BaIrF6 (R-3m) by DFT (r2SCAN) (remark: doubtful: the cells may be in different spin or electronic states, so their differences needn't come from the stated change) => lowest Γ-point phonon frequency excluding acoustic modes (imaginary reported as negative) -911.5 1/cm
CsCl-type RhIn (Pm-3m), -3% biaxial strain in the (001) plane by hybrid DFT (HSE06) (remark: doubtful) => E_strain -1.369 meV atom⁻¹
LaSbO4 (Cmmm) by DFT-LDA => polycrystalline shear wave velocity 3.002 km/s, θD from elastic constants 412.8 K
LiGaS2 (I-42d) by PET-OMat-S (machine-learned potential) => mean atomic volume 20 Å³ per atom [experiment: LiGaS2 (Pna21): volume = 20.01 Å³/atom (diffraction)]
YPd2Ge2 (I4/mmm), +1% uniaxial strain along [100] by hybrid DFT (HSE06) => mean atomic volume 18 Å³ per atom
Y2AlN3 (Immm), +2.4% biaxial strain in the (010) plane by optB86b-vdW => E_strain 15.20 meV atom⁻¹, average in-plane normal stress (+ tensile, − compressive) 7.820 GPa
Sn3O4 (P21/c), +2.4% biaxial strain in the (100) plane by Hartree-Fock => calculated minimum direct energy gap 8.343 eV
LaZnGa3 (I-4m2) by hybrid DFT (HSE06) => mean atomic volume 20 Å³ per atom
MgO2 (Pa-3), -3% uniaxial strain along [001] by AM05 => lowest Γ-point phonon frequency excluding acoustic modes (imaginary reported as negative) 215.3 1/cm
Mg2CdZnSe4 (Pmm2) by DFT (PBEsol) => static dielectric constant κ 9
MoSi2-type Au2Al (I4/mmm), -0.8% uniaxial strain along [110] by DFT (r2SCAN) => mean atomic volume 16 Å³ per atom
MoPt3 (P63/mmc) by r²SCAN-L => D(E) averaged from about 0.4 eV below to about 0.4 eV above EF 0.810 states/eV per atom
Al3PAs2 (P63mc), -1% uniaxial strain along [1-100] by DFT (r2SCAN) => mean transverse normal strain 0.242 %
MgCu4Sn (F-43m), -1% biaxial strain in the (001) plane by DFT (r2SCAN) => D(E) averaged from about 0.2 eV below to about 0.2 eV above EF 0.142 states/eV per atom, E_strain 1.968 meV atom⁻¹, average in-plane normal stress (+ tensile, − compressive) -2.237 GPa
L10 AuCu (P4/mmm), -2% uniaxial strain along [100] by DFT (PBEsol) (remark: without LO-TO splitting) => top zone-centre optical mode 204 1/cm
NbRu3 (Pm-3m), on the lattice of NbNi3 by hybrid DFT (HSE06) => D(E) averaged from about 0.2 eV below to about 0.2 eV above EF 0.715 states/eV per atom, average Fermi velocity 7.215 10⁵ m/s
Ag4O3 (I41/amd) by BEEF-vdW => D(E) averaged from about 0.4 eV below to about 0.4 eV above EF 0.442 states/eV per atom
KC2O2 (C2/m), on the lattice of RbC2O2 by DD-PBE0 => calculated band gap 6.3 eV
TiTaNbIr (F-43m), -1% biaxial strain in the (001) plane by hybrid DFT (HSE06) => calculated band gap 0.0 eV
TlNaS (P4/nmm) by PET-OMAD-S+D3(BJ) (machine-learned potential) => heat of formation -0.7 eV/atom
GaBNSb (P3m1), +3.6% biaxial strain in the (0001) plane by hybrid DFT (HSE06) => calculated band gap 0.0 eV
KCdSb (P63/mmc) by rSCAN => mean atomic volume 35 Å³ per atom
Na3LiSr2O4 (Cm) by DFT (r2SCAN) (remark: without LO-TO splitting) => top zone-centre optical mode 476 1/cm
ZnAl2SnO6 (R3) by QSGW => calculated band gap 6.1 eV
Sr2ZnAl7 (P-4m2) by DFT (PBEsol) (remark: doubtful) => phonon contribution to the c-axis resistivity at 300 K 75.93 μΩ·cm
N4IBr3Cl4 (P-1) by HSE06+D3(BJ) (remark: doubtful) => directional harmonic mean hole mass ⟨1/mh*⟩⁻¹ 1.687 mₑ
L12 ZrRh3 (Pm-3m) by DFT-LDA => mean atomic volume 15 Å³ per atom [experiment: volume = 14.68 Å³/atom (diffraction)]
HfCuAl5 (P4/mmm) by hybrid DFT (HSE06) => calculated band gap 0.0 eV
Zn7Se4S2Te (Cm) by PBEsol+D3(BJ) => directional harmonic mean hole mass ⟨1/mh*⟩⁻¹ 0.323 mₑ
RbMgAs3O6 (R3) by r²SCAN-L => mean atomic volume 18 Å³ per atom
HfPt2Au (P4/mmm) by MACE-MPA-0 (machine-learned potential) => mean atomic volume 17 Å³ per atom
AgHg2GaTe4 (I-42m) by DFT (r2SCAN) => mean atomic volume 33 Å³ per atom